sodium lanthanum titanate in Amm2, #38 ([010], [001] shear strain component = +1.8%) was studied in DFT (PBE) (remark: doubtful), where its CBM effective mass equals 0.85 m_e.
Within DFT (PBEsol), AlNb6Sb in Pm-3, #200 is found to have an average DOS within approximately ±0.2 eV of the Fermi level of 1.329 states/eV per atom.
Within PBEsol+D3, LaZn2Si2 in Imm2 (remark: doubtful: it includes the strain energy of another functional's geometry) is found to have a formation energy from the elements of -0.41 eV/atom.
Nb5TaAs6 in P-6m2, #187 was studied in DFT-LDA, where its average DOS within approximately ±0.4 eV of the Fermi level equals 0.305 states/eV per atom.
D023 HfAl3 in I4/mmm (-1% uniaxial strain along [001]) was studied in DFT (PBEsol), where its average DOS within approximately ±0.2 eV of the Fermi level equals 0.288 states/eV per atom, its total energy per atom referenced to zero strain equals 1.096 meV per atom and its stress along the uniaxial loading direction (positive for tension) equals -1.946 GPa.
Ta7ZrSi8 in Amm2, #38 was studied in AM05, where its average DOS within approximately ±0.4 eV of the Fermi level equals 0.392 states/eV per atom.
Si2CGe in Cm, #8 (-1% (001) biaxial strain) was studied in CHGNet 0.3.0 (machine-learned potential) (remark: doubtful: it relaxed to a cell whose proportions differ from the given one's by over 8%), where its total energy per atom referenced to zero strain equals 1.645 meV per atom and its ⟨σ∥⟩ (tension positive) equals -1.633 GPa.
ordered Nb0.5Ta0.5O2 in Cmmm, #65 was studied in PET-OMat-S (machine-learned potential), where its incompressibility equals 232 GPa.
spinel Ti2LiO4 in Fd-3m, #227 (+3% (001) biaxial strain) was studied in GFN1-xTB (tight binding), where its mean atomic volume equals 8.2 A^3/atom. Measurements on unstrained Ti2LiO4 (Fd-3m) find a volume of 10.55 Å³/atom (diffraction).
Within DFT (PBEsol), L12 PdAu3 in Pm-3m (-3% uniaxial strain along [001]) is found to have a total energy per atom referenced to zero strain of 2.524 meV per atom and a stress along the uniaxial loading direction (positive for tension) of -1.358 GPa.
ordered GeSe0.25S0.75 in R3m, #160 was studied in MACE-MPA-0 (machine-learned potential), where its mean atomic volume equals 21.8 A^3/atom.
Within Stillinger-Weber (force field), HgCd4Se2Te3 in Imm2, #44 is found to have a lowest zone-center optical phonon frequency (negative if imaginary) of 39.01 1/cm.
Within DFT (PBE), clinoenstatite-type magnesium metagermanate (remark: doubtful) is found to have a min. O–1NN distance of 1.727 Å.
Sn2Si3CGe4 in R3m, #160 was studied in PET-OMAD-S (machine-learned potential) (remark: without LO-TO splitting), where its highest phonon wavenumber at q = 0 (without LO–TO splitting) equals 540 1/cm.
Within TPSS, a sheet of AlInCdS4 is found to have a calculated VBM–CBM gap of 1.18 eV.
GaTlPAs in P2221, #17 was studied in MACE-MPA-0 (machine-learned potential), where its mean atomic volume equals 25.7 A^3/atom.